La<sub>3</sub>Fe<sub>2</sub>O<sub>7</sub> in I4/mmm by MACE-MPA-0 (machine-learned potential) -> V/N 13.3 Å³/atom
YAuSi in P6<sub>3</sub>/mmc by DFT-LDA -> V/N 19.6 Å³/atom; vs measured: YAuSi (P63mc): volume 20.03 Å³/atom (diffraction)
BaZnSi in P6<sub>3</sub>/mmc by DFT (PBEsol) -> V/N 25.9 Å³/atom; vs measured: volume 26.90 Å³/atom (diffraction)
ZrTi<sub>5</sub>Ga<sub>2</sub>O<sub>2</sub> in Amm2 by HSE06 hybrid DFT -> V/N 13.9 Å³/atom
TbCrPb in Pnma by DFT (PBE) -> V/N 24.7 Å³/atom
Hf8FeCoZn2 in I4/mmm by DFT (PBEsol) -> V/N 18.0 Å³/atom
BeAg2GeS4 in I-42m, #121 by r2SCAN meta-GGA -> V/N 19.7 Å³/atom
Ta in Im-3m by r2SCAN meta-GGA -> V/N 18.1 Å³/atom; vs measured: volume 18.01 Å³/atom (diffraction)
Sc<sub>5</sub>Pt<sub>4</sub>Li in P4/mmm, ε<sub>biax</sub> = -0.8% in the (001) plane by PET-OMAD-S (machine-learned potential) -> V/N 17.6 Å³/atom
ZnInGeAs<sub>3</sub> in Cm, ε<sub>biax</sub> = -1.5% in the (001) plane by r2SCAN meta-GGA -> V/N 24.0 Å³/atom
Ca<sub>2</sub>Pt<sub>2</sub>Li in Immm by r²SCAN+SOC -> V/N 20.7 Å³/atom
Ag<sub>5</sub>Zn<sub>3</sub> in P2/m by r²SCAN+rVV10 -> V/N 15.7 Å³/atom
Zn3P2 in R-3c by vdW-DF2 -> V/N 20.5 Å³/atom; vs measured: Zn3P2 (P42/nmc): volume 18.59 Å³/atom (diffraction)
RbLiH2Br2Cl2 in C2, +1.2% uniaxial strain along [010] by DFT (PBEsol) -> V/N 24.9 Å³/atom
CuCdGe<sub>2</sub>As<sub>4</sub> in I-4, ε<sub>biax</sub> = +1.2% in the (001) plane by r2SCAN meta-GGA -> V/N 23.4 Å³/atom
Al<sub>3</sub>NO<sub>7</sub> in R3m by DFT (PBEsol) -> V/N 10.3 Å³/atom